Simulation summary

HSE06 gives trigonal Li₂SiN₂ in P3̄m1, no. 164 a volume per atom of 8 Å^3/atom.

r²SCAN predicts that cubic DyGa₃ in Pm3̄m, no. 221 has a volume per atom of 19 Å^3/atom. Experimentally, it has a volume of 19.48 Å³/atom (diffraction).